Computed values

Task: estimate the HSE06+D3(BJ) result for Sn2S3Se in P-1.
Answer: V/N 22.8 A^3/atom

Q: What does rev-vdW-DF2+U give for tetragonal CrLu2O6 in No. 121?
A: The V/N is 13.0 A^3/atom.

Task: estimate the HSE06 result for tetragonal CdMg3O4 in No. 115.
Answer: V/N 12.9 A^3/atom

Task: estimate the PBEsol result for cubic PPdRu in No. 216.
Answer: V/N 14.1 A^3/atom

Task: estimate the TM result for hexagonal InNi2Sb in No. 187.
Answer: V/N 16.7 A^3/atom

Task: estimate the rSCAN result for TaNb2W3C3 in P3m1.
Answer: V/N 13.2 A^3/atom

Task: estimate the SOGGA11 result for tetragonal AsCu4 in No. 87 (uniaxially strained by -2.4% along [110]).
Answer: V/N 13.5 A^3/atom

Q: What does PBEsol give for LiYSSe in R3m?
A: The V/N is 20.9 A^3/atom.

Task: estimate the OFR2 result for orthorhombic GeRh4SiTi2 in No. 65.
Answer: V/N 13.7 A^3/atom

Task: estimate the PET-OMAD-S (machine-learned potential) result for Zn2SeTe in Pmm2.
Answer: V/N 25.1 A^3/atom

Q: What does HSE06 give for Mg2RuGa3 in R-3m (-2% biaxial strain in the (0001) plane)?
A: The V/N is 16.0 A^3/atom.

Task: estimate the PBEsol result for monoclinic HgSSeZn in No. 9 (uniaxially strained by +2.4% along [010]).
Answer: V/N 23.8 A^3/atom

Q: What does HISS give for LuCo2Ge2 in I4/mmm (+3% uniaxial strain along [001])?
A: The V/N is 15.0 A^3/atom.

Q: What does r²SCAN give for Ti4Zn3Hg in I4/mmm?
A: The V/N is 16.2 A^3/atom.

Task: estimate the r²SCAN result for rhombohedral Al3B4N7 in No. 160.
Answer: V/N 7.9 A^3/atom

Q: What does PET-OMAD-S (machine-learned potential) give for MoNi2Al in P4/mmm?
A: The V/N is 12.2 A^3/atom.

Task: estimate the r²SCAN+D4 result for monoclinic Li2Lu3NaS6 in No. 12.
Answer: V/N 20.0 A^3/atom

Task: estimate the PBEsol+D3 result for β-cristobalite-type GeO2 in I-42d (+3% biaxial strain in the (001) plane).
Answer: V/N 15.4 A^3/atom
Experiment gives unstrained GeO2 (P42/mnm) a volume of 9.26 Å³/atom (diffraction).

Q: What does PET-OMat-S (machine-learned potential) give for tetragonal CaCdTe4Zn2 in No. 115?
A: The V/N is 34.7 A^3/atom.

Task: estimate the PET-MAD-S 1.6 (machine-learned potential) result for anatase titanium dioxide (uniaxially strained by +0.5% along [110]).
Answer: V/N 11.4 A^3/atom
In experiments on unstrained TiO2 (I41/amd), the volume is 11.36 Å³/atom (diffraction).

Q: What does r²SCAN give for hexagonal AgKTe in No. 187?
A: The V/N is 32.5 A^3/atom.

Q: What does PBEsol give for rhombohedral Mg4O7Te in No. 146?
A: The V/N is 12.1 A^3/atom.

Task: estimate the r²SCAN+rVV10 result for SnIn4S7 in P-3m1.
Answer: V/N 22.7 A^3/atom

Task: estimate the CHGNet 0.3.0 (machine-learned potential) result for Heusler Cu2InSc ((001)-plane biaxial strain: +2%).
Answer: V/N 16.4 A^3/atom
Measurements on unstrained Cu2InSc (Fm-3m) find a volume of 16.09 Å³/atom (diffraction).

Q: What does HSE06 give for SrAg2Se2 in I4/mmm?
A: The V/N is 23.7 A^3/atom.

Task: estimate the PET-MAD-S 1.6 (machine-learned potential) result for monoclinic Be3Cd2MgSe6 in No. 5.
Answer: V/N 22.1 A^3/atom

Q: What does r²SCAN give for orthorhombic Hg3S2Se in No. 36?
A: The V/N is 27.2 A^3/atom.

Q: What does r²SCAN give for hexagonal AgAl2Cu in No. 186?
A: The V/N is 15.3 A^3/atom.

Q: What does PBEsol+D3(BJ) give for CaCdSe2 in R-3m?
A: The V/N is 22.9 A^3/atom.

Task: estimate the HISS result for cubic GaRhTiV in No. 216.
Answer: V/N 14.2 A^3/atom

Task: estimate the LDA result for tetragonal Hf3Se2 in No. 139 (uniaxially strained by +0.5% along [110]).
Answer: V/N 20.0 A^3/atom

Q: What does AM05 give for tetragonal MgScSi2 in No. 123?
A: The V/N is 16.7 A^3/atom.